DFT results

Calculations on a neutral selenium-site vacancy (V_Se) in a sheet of GaSe (64-atom supercell) with GGA-PBE yield a conduction band minimum below the vacuum level of 4.4 eV.
With GGA-PBE, we obtain for a (10-10)-oriented surface of GaN (11.2 Å thick film) a conduction band minimum below the vacuum level of 4.2 eV. Experimentally, it has an electron affinity of 4.06 eV ((10-10) face, scanning tunnelling spectroscopy in vacuum).
Calculations on an atomically thin sheet of triclinic BiInI2Br4 (space group P1) (2L) with r²SCAN yield a conduction band minimum below the vacuum level of 4.6 eV.
With GGA-PBEsol, we obtain for the (10-10) surface of wurtzite CdTe (space group P63mc) (15.9 Å film) a conduction band minimum below the vacuum level of 4.1 eV. As measured, CdTe (F-43m) has an electron affinity of 4.5 eV (300 K).
With DFT-LDA, we obtain for the (100) surface of InAl2As2Sb (space group Imm2) (8.4 Å film) a conduction band minimum below the vacuum level of 4.1 eV.
Calculations on a (010)-oriented surface of monoclinic Cd3ZnS2Se2 (space group Cm) (10.3 Å thick film) with HSE yield a conduction band minimum below the vacuum level of 3.8 eV.
Calculations on an atomically thin sheet of monoclinic Sn3S4Se2 (space group C2/m) (2L) with PBE+D3(BJ) yield a conduction band minimum below the vacuum level of 5.2 eV.
Calculations on a (110)-oriented surface of CsCl-type CsH (10.9 Å thick film) with GGA-PBE yield a conduction band minimum below the vacuum level of 0.8 eV.
Calculations on a (010)-oriented surface of monoclinic Cs2HfS3 (space group P2_1/m) (7.7 Å thick film) with GGA-PBEsol yield a conduction band minimum below the vacuum level of 1.9 eV.
Calculations on an atomically thin sheet of orthorhombic Sb2Se3 (space group Pnma) (2L) with DFT-LDA yield a conduction band minimum below the vacuum level of 4.5 eV. As measured, Sb2Se3 (Pnma) has an electron affinity of 4.15 eV.
With PBE+U, we obtain for a sheet of CdCl2-type CoCl2 (space group R-3m) (4 layers) a conduction band minimum below the vacuum level of 4.5 eV.
With r²SCAN, we obtain for the (100) surface of Ag2S (space group P43212) (8.9 Å film) a conduction band minimum below the vacuum level of 4.5 eV. When Ag2S (P21/c) is measured, the electron affinity is 3.66 eV.
With HSE06@PBE, we obtain for a (001)-oriented surface of scheelite-type PbMoO4 (6.0 Å thick film) a conduction band minimum below the vacuum level of 3.5 eV.
Calculations on a (11-20)-oriented surface of WZ GaAs (10.1 Å thick film) with r²SCAN yield a conduction band minimum below the vacuum level of 3.9 eV. Measurements on GaAs (F-43m) find an electron affinity of 4 eV (298 K, rounded to two digits).
With HSE, we obtain for a neutral sulfur-on-tungsten antisite (S_W) in a sheet of WS2 (36-atom supercell) a conduction band minimum below the vacuum level of 4.7 eV.
Calculations on a sheet of Si2Se3S with GGA-PBEsol yield a conduction band minimum below the vacuum level of 3.3 eV.